Calculated properties

With PBEsol, we obtain for MgCdTe2 (P3m1) a volume of 34 Å³ per atom.
Calculations on rhombohedral MnSe (R-3m, #166) with LDA yield a volume of 18 Å³ per atom. Experiment gives MnSe (P63mc) a volume of 24.70 Å³/atom (diffraction).
With r2SCAN, we obtain for tetragonal O<sub>3</sub>W (P4/nmm, #129) a volume of 14 Å³ per atom. In experiments on O3W (P4/nmm), the volume is 13.83 Å³/atom (diffraction).
With optB88-vdW, we obtain for 1T-Te<sub>2</sub>Ti (P-3m1, #164) a volume of 28 Å³ per atom. Experimentally, Te2Ti (P-3m1) has a volume of 26.76 Å³/atom (diffraction).
With vdW-DF-cx, we obtain for orthorhombic HgPbS<sub>2</sub> (Amm2, #38) a volume of 24 Å³ per atom.
Calculations on chalcopyrite AgAlSe<sub>2</sub> (I-42d, #122) (+1.5% biaxial strain in the (110) plane) with PBE yield a volume of 26 Å³ per atom. In experiments on unstrained AgAlSe2 (I-42d), the volume is 23.83 Å³/atom (diffraction).
Calculations on L10 NiZn with WC yield a volume of 12 Å³ per atom. Measurements on NiZn (P4/mmm) find a volume of 12.19 Å³/atom (diffraction).
Calculations on ScZnAlO4 (R3m) (-1% biaxial strain in the (0001) plane) with rigid-ion Morse (force field) yield a volume of 11 Å³ per atom.
With SevenNet-l3i5 (machine-learned potential), we obtain for hexagonal GeNi<sub>4</sub>Pt (P-6m2, #187) a volume of 12 Å³ per atom.
With PBE, we obtain for SnSiGe2 (P3m1) a volume of 26 Å³ per atom.
With vdW-DF, we obtain for monoclinic Al<sub>6</sub>NbTi (C2/m, #12) (at 8 GPa) a volume of 15 Å³ per atom.
With PBEsol, we obtain for tetragonal Bi<sub>2</sub>GeS<sub>2</sub>Te<sub>2</sub> (I-4m2, #119) (at 4 GPa) a volume of 25 Å³ per atom.
Calculations on tetragonal O<sub>6</sub>Sr<sub>2</sub>TiZr (I4/m, #87) with PBE yield a volume of 13 Å³ per atom.
Calculations on tetragonal FeO<sub>6</sub>Sr<sub>2</sub>Ta (P4/mmm, #123) with PBEsol (remark: doubtful) yield a volume of 12 Å³ per atom. When FeO6Sr2Ta (P21/c) is measured, the volume is 12.57 Å³/atom (diffraction).
Calculations on monoclinic Cu<sub>5</sub>Ni<sub>2</sub> (C2/m, #12) (+2.4% biaxial strain in the (001) plane) with PBEsol yield a volume of 11 Å³ per atom.
Calculations on trigonal IPTi (P3m1, #156) (at 1 GPa) with rVV10 yield a volume of 24 Å³ per atom.